Simulation summary

Mg3BN3 in P63/m, (0001) surface, film thickness 6.7 Å by PBEsol+D3(BJ) → ionization energy 4.87 eV
M'-type YbTaO4, (010) surface, film thickness 16.0 Å by r2SCAN → mean distance to the nearest neighbour 1.956 Å, distance between the film's outermost nuclei 15.38 Å, shortest distance between two atoms 1.845 Å
W2TiVO8 in Imm2 by PBEsol (remark: without LO-TO splitting) → top optical phonon 772 cm-1
MgZnSe2 in Pmc21, (010) surface, film thickness 14.2 Å by PBEsol → ionization energy 5.95 eV
SrIrIn2Ga2 in Pmma, (001) surface, film thickness 21.8 Å by HSE06 (remark: doubtful: it includes the strain energy of another functional's geometry) → surface energy 0.86 J/m2
Zr5In in Cmmm, (100) surface, film thickness 4.4 Å by PBEsol → surface energy 1.58 J/m2
BaAu2SiS2Se2 in P21212 by HSE06 → volume 26.6 Å³/atom
monoclinic GdNbO4, Ir on the Nb site (IrNb), 1 out of 4 by LDA+U (remark: doubtful) → net spin moment of the cell 26.2 μB, largest spin moment on one atom 6.855 μB
TiNbRu2 in P4/mmm by HSE06 → density of states within about 0.2 eV of the Fermi level 0.591 states/eV per atom
NbMo in P4/nmm, (100) surface, film thickness 9.0 Å by HSE06 → computed band gap 0.00 eV
lithium niobate-type MgTiO3, Sc on the Ti site (ScTi), 1 out of 8 by r2SCAN → lattice constant a 5.090 Å, lattice constant c 13.82 Å, mean distance from the doped site to its 3 nearest neighbours 2.033 Å, change in volume per atom 1.376 %
Hf3Ti2Pt3 in P63/mcm, neutral interstitial B (B_{i}), 32-atom host supercell by r2SCAN → largest shift of a host atom 0.042 Å
Ti3SnO8 in Immm by revTPSS → mean electron mass 0.83 m_e
Ag2Sn in I4/mmm by vdW-DF-cx (remark: doubtful: it includes the strain energy of another functional's geometry) → energy of formation -0.01 eV/atom
GaAl4P2As3 in Imm2 by PET-OMat-S (machine-learned potential) → energy of formation -0.50 eV/atom
BaMg2S3 in Immm by evGW0@r2SCAN → computed widest gap near the Fermi level 3.517 eV, computed gap between filled and empty levels 3.517 eV
CoOsF6 in R-3, (11-20) surface, film thickness 13.0 Å by HSE06 → electron affinity 6.30 eV
KSO4 in P-1 by r2SCAN → lattice constant a 5.088 Å, lattice constant b 5.538 Å, lattice constant c 7.040 Å; vs expt.: a = 5.115 Å (single crystal, single-crystal X-ray diffraction, on the paper's own axes)
MnFe2Rh9 in P4/mmm by GAM (remark: not the ground state) → density of states within about 0.4 eV of the Fermi level 1.235 states/eV per atom, spin polarisation near the Fermi level 11.49 %, largest spin moment on one atom 3.739 μB
Li2MnTeO6 in C2 by PBEsol → energy of formation -1.64 eV/atom
Sr3PbTe4 in P4/mmm by LDA (remark: doubtful: it includes the strain energy of another functional's geometry) → energy of formation -1.49 eV/atom
L12 Fe3Ge by vdW-DF-cx → volume 11.6 Å³/atom; vs expt.: Fe3Ge (P63/mmc): volume 12.21 Å³/atom (diffraction)
CdZn3S2Te2 in P-4m2, Cl on the S site (ClS), 1 out of 8 by r2SCAN → lattice constant a 4.191 Å, lattice constant c 11.72 Å, mean distance from the doped site to its 4 nearest neighbours 2.644 Å, change in volume per atom 2.227 %
In3AsS3 in Cm, (010) surface, film thickness 10.1 Å by HSE03 (remark: doubtful: it includes the strain energy of another functional's geometry) → surface energy 0.38 J/m2